DFT results

## AlBiO2Te (I4mm)
PBE results
theoretical VBM–CBM gap: 0.00 eV

## Ba₂ZrSnO₆ (barium zirconium tin oxide) (No. 123), +3% biaxial strain in the (100) plane
PBEsol results
volume: 15.1 Å^3/atom

## Bi₂Sb₂S₃Te₃ (No. 8)
PBE+D3(BJ) results
electron effective mass m*: 0.17 m_0

## Ga2CO (P-6m2), on the lattice of Al2CO
PBEsol results
mean NN distance: 1.994 Å
mean Ga-site bond distance (CN = 5): 2.010 Å

## MgScGaC₂ (magnesium scandium gallium carbide) (No. 115)
SevenNet-0 (machine-learned potential) results
remark: without LO-TO splitting
highest-frequency Γ mode without LO–TO splitting: 516 cm-1

## ReSSe, free-standing 2D crystal
PBEsol results
formation enthalpy: -0.35 eV atom⁻¹

## YRh₂Si₂ (yttrium rhodium silicide) (No. 139), at 4 GPa
r2SCAN results
volume change: -2.268 %

## trirutile-type Ta₂MgO₆, +1.2% uniaxial strain along [001]
PET-MAD-S 1.6 (machine-learned potential) results
volume: 11.4 Å^3/atom
lab value: unstrained Ta2MgO6 (P42/mnm): volume 11.38 Å³/atom (diffraction)

## ZrCl₄ (zirconium chloride) (No. 13)
r2SCAN results
remark: doubtful
hole eff. mass (directional harmonic avg.): 1.878 m_0

## InGa₅N₆ (indium gallium nitride) (No. 8), +3% uniaxial strain along [100]
GLLB-SC results
electron effective mass m*: 0.16 m_0

## Pb4NF4Cl (Cm)
rVV10 results
average distance from the Pb site to its first coordination shell: 2.377 Å

## FePSe₃ (No. 148), -1.5% biaxial strain in the (0001) plane
r2SCAN+rVV10 results
remark: doubtful
theoretical smallest direct gap: 0.415 eV
lab value: unstrained FePSe3 (rhombohedral, R-3): optical gap 1.3 eV

## BaSr2Mn3O9 (P-3m1)
PET-OMat-S (machine-learned potential) results
remark: not the ground state
lowest optical-branch frequency at the BZ center (negative for an imaginary mode): 37.99 cm-1

## Pt4SSe5Te2 (P3m1)
PBE+D3(BJ) results
DOS near EF (about ±0.4 eV): 0.301 states/eV per atom

## TeSbBr (No. 187)
LDA results
remark: doubtful: it includes the strain energy of another functional's geometry
formation enthalpy: -0.03 eV atom⁻¹

## Hf₂ZrTiO₈ (hafnium zirconium titanium oxide) (No. 6), -3.6% uniaxial strain along [001]
PBEsol results
remark: doubtful
hole eff. mass (directional harmonic avg.): 1.308 m_0

## Mg₆CdZnO₈ (magnesium cadmium zinc oxide) (No. 12), +1.5% uniaxial strain along [100]
PBE results
cell length a: 20.50 Å
b: 3.045 Å
c-axis lattice parameter: 5.296 Å
crystallographic density Dx: 4.557 g cm⁻³
mean NN distance: 2.137 Å
smallest first-neighbour distance of zinc: 2.198 Å

## AlZnPS (No. 160)
LDA results
volume: 19.3 Å^3/atom

## TiMoCoAl5 (P4/mmm)
PBE results
lowest optical-branch frequency at the BZ center (negative for an imaginary mode): 74.47 cm-1

## Sr2LuNbO6 (Amm2)
LDA results
crystallographic density Dx: 6.506 g cm⁻³
mean NN distance: 2.068 Å
cell length a: 7.987 Å
b: 5.829 Å
c-axis lattice parameter: 5.911 Å
mean Lu-site bond distance (CN = 6): 2.104 Å

## α-quartz GeO₂ (No. 154)
SevenNet-l3i5 (machine-learned potential) results
bulk modulus K: 39 GPa
lab value: bulk modulus 26.5 GPa (quartz structure, isothermal, fitted pressure derivative 16.8, static compression)

## SnGe₃Br₈ (No. 187), -1.5% biaxial strain in the (0001) plane
rev-vdW-DF2 results
elastic strain energy: 2.461 meV/atom
mean biaxial stress (tension positive): -0.788 GPa

## Pt₃Pd₅Si₈ (platinum palladium silicide) (No. 6)
r2SCAN results
volume: 14.9 Å^3/atom

## Eu₂SnTiO₆ (europium tin titanium oxide) (No. 123)
MACE-MPA-0 (machine-learned potential) results
volume: 13.1 Å^3/atom

## Be4TeSe3 (P-43m)
PBEsol results
theoretical smallest direct gap: 1.850 eV

## GaCuAsCl (No. 160)
PBE+D3(BJ) results
avg. Fermi velocity vF: 3.856 10⁵ m/s

## CsKS (cesium potassium sulfide) (No. 216)
PET-OMAD-S+D3(BJ) (machine-learned potential) results
volume: 36.3 Å^3/atom

## Al₂In₃BN₆ (No. 8)
PET-OMAD-S (machine-learned potential) results
volume: 12.0 Å^3/atom

## InAl₅N₆ (indium aluminum nitride) (No. 8), +1.2% biaxial strain in the (100) plane
HSE06@PBE results
theoretical smallest direct gap: 3.880 eV

## Fe5B2Si (I4/mcm)
AM05 results
DOS near EF (about ±0.4 eV): 0.869 states/eV per atom
electron spin polarization in an energy window around EF: -40.93 %
maximum site-projected spin moment: 2.039 μB

## ZrHf₂Nb₂N₅ (zirconium hafnium niobium nitride) (No. 44)
PET-OMat-S (machine-learned potential) results
formation enthalpy: -1.47 eV atom⁻¹

## Fe₆La₆As₁₂P₅ (No. 42)
PBE results
formation enthalpy: -0.62 eV atom⁻¹